DFT results

r²SCAN run on KAuH3 (space group I4/mmm, no. 139) finished: formation energy per atom = -0.24 eV atom⁻¹
GW (G0W0@r2SCAN) run on Rb4AgH5 (space group R-3m, no. 166), on the lattice of Rb4KH5 finished: calculated minimum direct energy gap = 2.897 eV
PET-OMat-S (machine-learned potential) run on Ti4CN3 (space group I4/mmm, no. 139) finished: G_VRH = 176.4 GPa, Young's modulus (Voigt–Reuss–Hill average) = 432.1 GPa, single-crystal elastic constant C11 = 534.9 GPa, single-crystal elastic constant C12 = 130.0 GPa, single-crystal elastic constant C13 = 133.7 GPa, single-crystal elastic constant C33 = 494.7 GPa
HSE06 run on Sc2AlGa (space group Amm2) finished: calculated band gap Eg = 0.00 eV
r²SCAN run on AuZn2Al (space group I-4m2, no. 119) finished: basal-plane ρλ = 7.606 10⁻¹⁶ Ω m², ρ × λ parallel to the c axis = 6.887 10⁻¹⁶ Ω m²
HSE06 run on La7In (space group Fm-3m, no. 225), +3% uniaxial strain along [110] (remark: without LO-TO splitting) finished: highest optical phonon frequency at Γ = 91 cm⁻¹
r²SCAN run on SrSnSSe (space group Pmm2) finished: formation energy per atom = -1.42 eV atom⁻¹
GGA-PBEsol run on RaMg2TeS2 (space group Immm, no. 71), on the lattice of RaMg2SeS2 (remark: doubtful) finished: direction-averaged optical dielectric constant = 6.223, direction-averaged n(0) = 2.494
HSE06 run on MgSb2O6 (space group P-31m) finished: calculated band gap Eg = 4.36 eV [experiment: MgSb2O6 (P42/mnm): optical gap = 4.3 eV (powder, optical)]
PET-OMat-S (machine-learned potential) run on Li2Sr2PAs (space group P-6m2, no. 187) finished: bulk elastic modulus = 41 GPa
GGA-PBEsol run on Ba3HfSnPbO9 (space group P3m1, no. 156) finished: G_VRH = 86.70 GPa, Young's modulus (Voigt–Reuss–Hill average) = 217.2 GPa, single-crystal elastic constant C11 = 259.6 GPa, single-crystal elastic constant C12 = 87.10 GPa, single-crystal elastic constant C13 = 92.65 GPa
r²SCAN run on Mg2BeTe3 (space group Cc, no. 9) (remark: without LO-TO splitting) finished: highest optical phonon frequency at Γ = 421 cm⁻¹
r²SCAN run on MnFe2In3 (space group P4/mmm, no. 123) finished: atomic volume = 17.3 Å³/atom
WC run on SrAl2Y (space group Fm-3m) finished: formation energy per atom = -0.24 eV atom⁻¹
r2SCAN+rVV10 run on AgTeF6 (space group Fm-3m), +2.4% biaxial strain in the (111) plane finished: N(E) within ~0.2 eV of EF = 0.177 states/eV per atom
MACE-MPA-0 (machine-learned potential) run on Co2CuAl5 (space group Pm) finished: G_VRH = 58.39 GPa, Young's modulus (Voigt–Reuss–Hill average) = 153.1 GPa, VRH Poisson's ratio = 0.311, vL (polycrystal) = 6.538 km/s, speed of sound (shear waves, polycrystal) = 3.424 km/s, Debye temperature from elastic constants = 482.7 K
PET-OMat-S (machine-learned potential) run on ScInAlN3 (space group P3m1), +1% biaxial strain in the (0001) plane finished: strain energy = 3.089 meV per atom, average in-plane stress (tensile positive) = 4.433 GPa
AM05 run on CdSn3Te4 (space group P4/mmm, no. 123) finished: N(E) within ~0.2 eV of EF = 0.206 states/eV per atom
HSE06 run on MgGa2S3Se (space group P1, no. 1) finished: CBM effective mass = 0.25 mₑ
r2SCAN+rVV10 run on VSTe (space group P3m1) finished: unit cell dimension a = 3.473 angstrom, c = 12.96 angstrom, ρ_calc = 5.165 g/cm3, ⟨dNN⟩ = 2.483 angstrom
rSCAN run on MgBe2ZnS4 (space group P-42m), +2% biaxial strain in the (001) plane finished: calculated minimum direct energy gap = 3.638 eV
r2SCAN+D3(BJ) run on Li2AlGaI8 (space group C2, no. 5) finished: CBM effective mass = 1.15 mₑ
LDA run on ordered Ga0.5In0.5N (space group Pmn2_1, no. 31) (remark: doubtful: it includes the strain energy of another functional's geometry) finished: formation energy per atom = -0.61 eV atom⁻¹
r²SCAN run on GaAlBAs3 (space group P3m1, no. 156) finished: CBM effective mass = 0.12 mₑ